According to DFT-r2SCAN, rhombohedral Be₂(BO₃)F (R3̄c) has a shear modulus of elasticity of 57 GPa and an E-modulus of 149 GPa. According to r2SCANh, tetragonal Ba₂RuH₄ (P4₂/mnm) has a theoretical direct gap E_g^dir of 2.20 eV and a crystal density of 5.19 g cm⁻³. According to r2SCAN+rVV10, triclinic KOH·4H₂O (P1) (non-spin-polarized) has a volume per atom of 8.2 Å³ per atom. Measurements on KH9O5 (P21/c) find a volume of 9.34 Å³/atom (diffraction). At the DFT-HSE06 level, Ge5Sb4I10 (P-3m1) shows a theoretical direct gap E_g^dir of 0.38 eV. At the DFT-r2SCAN level, tetragonal Li₂ThTc₂O₇ (I4/mmm) shows a magnetization M of 0.00 μB/atom. According to r2SCAN+D4, 1T-TiTe₂ has a heat of formation of -0.83 eV/atom. Experimentally, it has a formation enthalpy of -50.9 kcal/mol. At the r2SCAN+U level, Sr2CoO4 (C2/m) shows a formation energy ΔE_cp relative to the most competing phases of 13 meV/atom. According to DFT-HSE06, hexagonal SrP (P6̄2m) has a theoretical electronic band gap of 1.14 eV.